First-principles data

AlB2-type YB$_{2}$(10$\bar{1}$1) slab (space group P6/mmm, hexagonal), 15.9 Å thick layer | HSE06 (remark: doubtful: it includes the strain energy of another functional's geometry) | surface energy: 1.86 J/m²
Cr(311) slab (space group Im$\bar{3}$m, cubic), 8.9 Å thick layer | HSE06 | density of states within about 0.2 eV of the Fermi level: 0.468 states/eV per atom
MnNi2Al3, (110) film, about 8 Å thick, with Zn for the outermost Al | HSE06 (remark: doubtful) | work function: 4.58 eV
ZnCN$_{2}$ (space group R$\bar{3}$m, rhombohedral) | HSE06 (remark: doubtful) | hole mass (harmonic mean over directions): 0.832 m_e
K$_{2}$H$_{6}$PbO$_{6}$ (space group R$\bar{3}$, rhombohedral) | r2SCAN (remark: doubtful) | lattice constant c: 12.82 Å [experiment: a = 6.621, c = 12.975 Å (diffraction)]
Y$_{3}$Cu$_{4}$Si$_{2}$(001) slab (space group C2/m, monoclinic), 7.7 Å thick layer | HISS | work function: 3.46 eV
NbW2S3Se3 (space group P3m1), Sb substituting for Nb, 1 in 4 | MS-B86bl | density of states within about 0.4 eV of the Fermi level: 0.160 states/eV per atom
WMoSSe3, sheet | optB88-vdW (remark: doubtful) | ionization potential: 5.81 eV
ZnTe (space group F-43m), V substituting for Zn, 12.5% V | PBEsol+DMFT | largest lasting moment of a d shell in the paramagnet: 2.986 μB | largest instantaneous moment of a d shell: 3.136 μB
ordered Ba$_{0.5}$Sr$_{0.25}$Ca$_{0.25}$ (space group P4/mmm, tetragonal), substitutional La impurity at the Sr site, substituted fraction x = 1/8 | rMS-RPBEl | density of states within about 0.4 eV of the Fermi level: 1.541 states/eV per atom
KGeF$_{2}$I (space group P2$_{1}$/m, monoclinic) | PBEsol | mean distance from I to its nearest neighbour: 2.960 Å
ordered Zr$_{0.25}$Ti$_{0.75}$FeH (space group Fmm2, orthorhombic) | r2SCAN+rVV10 | computed band gap: 0.00 eV
Hf$_{2}$GaC (space group P6$_{3}$/mmc, hexagonal) | PBEsol | density of states within about 0.4 eV of the Fermi level: 0.315 states/eV per atom
Y2Sn3Sb (space group I41/amd), neutral Ne interstitial, 24-atom cell | PBEsol | density of states within about 0.4 eV of the Fermi level: 0.345 states/eV per atom
Mg$_{3}$ZnIn(001) slab (space group C2/m, monoclinic), 9.3 Å thick layer | PBEsol | work function: 4.17 eV
NpOS (space group P4/nmm, tetragonal) | MACE-MPA-0 (machine-learned potential) | volume: 16.0 Å³ per atom [experiment: volume 16.08 Å³/atom (100 K, diffraction)]